Computed values

scandium monogermanide [Cmcm], +1.5% shear strain between [001] and [100]
functional: GAM
DOS within ~0.2 eV of EF: 0.494 states/eV per atom
Fermi velocity averaged over the Fermi surface: 4.985 10⁵ m/s
strain energy: 1.880 meV atom⁻¹
stress in shear: 2.092 GPa

CsLaSeTe [R3m]
functional: r2SCAN
atomic volume: 40.1 A^3/atom

aluminum trichloride [R-3], at 6 GPa
functional: LDA
atomic volume: 17.9 A^3/atom
expt.: AlCl3 (C2/m) at ambient pressure: volume 22.09 Å³/atom (diffraction)

Ag2C4KN4Na [P2/m], at 2 GPa
functional: PBE0
calculated Eg: 4.89 eV